First-principles data

Crystal, Space group, System, Theory, Result, experiment
cubic titanium hydride, -, -, LDA, calculated electronic band gap 0.00 eV, "band gap = 0 eV (metallic, no gap)"
Mo7 Ta1, "Immm, No. 71", -, EAM (force field), average volume per atom 15.9 Å³/atom, -
Ca3 Cl2 Cu2 O4, "I4/mmm, No. 139", +2% (100) biaxial strain, r2SCAN, length of lattice vector c 21.86 Å; density ρ 3.890 g/cm³; average nearest-neighbor distance 2.233 Å; shortest center-to-vertex distance in the O coordination polyhedron 1.903 Å; distance from oxygen to the furthest atom in its first coordination sphere 1.963 Å; out-of-plane strain normal to (100) -1.119 %, "unstrained Ca3 Cl2 Cu2 O4 (I4/mmm): a = 3.861, c = 21.349 Å (powder X-ray diffraction)"
B3 N2 P1, "Fmm2, No. 42", external pressure of 3 GPa, BEEF-vdW, median ħω of optical transitions 4.317 eV, -